## Zr6Si (Fmmm)
r2SCAN meta-GGA results
average volume per atom: 22 Å^3/atom

## Si3S4 (P2_12_12_1)
r²SCAN+rVV10 results
average volume per atom: 24 Å^3/atom

## K18BiP5 (Cm)
r²SCAN+rVV10 results
average volume per atom: 36 Å^3/atom

## Sc5Pt2 (C2/c)
r2SCAN meta-GGA results
average volume per atom: 22 Å^3/atom

## Ag2Cu2O2(SeO3) (P-1)
r²SCAN+rVV10 results
average volume per atom: 13 Å^3/atom

## Sc2MnCo3 (P6_3/mmc)
r²SCAN+rVV10 results
average volume per atom: 14 Å^3/atom

## Ge2MoN4 (P63/mmc), no spin
r2SCAN meta-GGA results
average volume per atom: 11 Å^3/atom

## AlWO4 (I41md)
r2SCAN meta-GGA results
average volume per atom: 10 Å^3/atom
measured: AlWO4 (C2/m): volume = 9.78 Å³/atom (diffraction)

## Mn3Co2Ge5 (C2)
r2SCAN meta-GGA results
average volume per atom: 14 Å^3/atom

## Sr4Bi2Te (I-42d)
optB86b-vdW results
average volume per atom: 36 Å^3/atom

## Ni3GaAs3 (Pmn2_1)
r²SCAN+rVV10 results
average volume per atom: 14 Å^3/atom

## SmAlSF4 (P63/mmc)
r²SCAN+rVV10 results
average volume per atom: 14 Å^3/atom

## PmP2O6Br (P4_32_12)
r²SCAN+rVV10 results
average volume per atom: 18 Å^3/atom

## CoAgGe (P2_1/c)
r2SCAN meta-GGA results
average volume per atom: 15 Å^3/atom

## HoNiPb5 (P3)
r2SCAN meta-GGA results
average volume per atom: 28 Å^3/atom

## MgSn5N4 (P2/m)
r²SCAN+rVV10 results
average volume per atom: 17 Å^3/atom

## Sc3Ir3SiP2 (P-62m)
revTPSS results
average volume per atom: 15 Å^3/atom

## Cs7In5Si6O22 (Pm)
r²SCANh results
average volume per atom: 17 Å^3/atom

## Sr3ScInSb4 (C2/m)
r2SCAN meta-GGA results
average volume per atom: 33 Å^3/atom

## CaS3O9 (C2)
HSE06 hybrid DFT results
average volume per atom: 17 Å^3/atom

## Rb3Cu2Br3Cl6 (R-3c)
r2SCAN meta-GGA results
average volume per atom: 28 Å^3/atom

## Cu4Si3 (R-3m)
r2SCAN meta-GGA results
average volume per atom: 14 Å^3/atom

## La2NiSnS6 (P2_1/c)
r²SCAN+rVV10 results
average volume per atom: 21 Å^3/atom

## CuMg2O3 (Immm)
r²SCAN+U results
average volume per atom: 9 Å^3/atom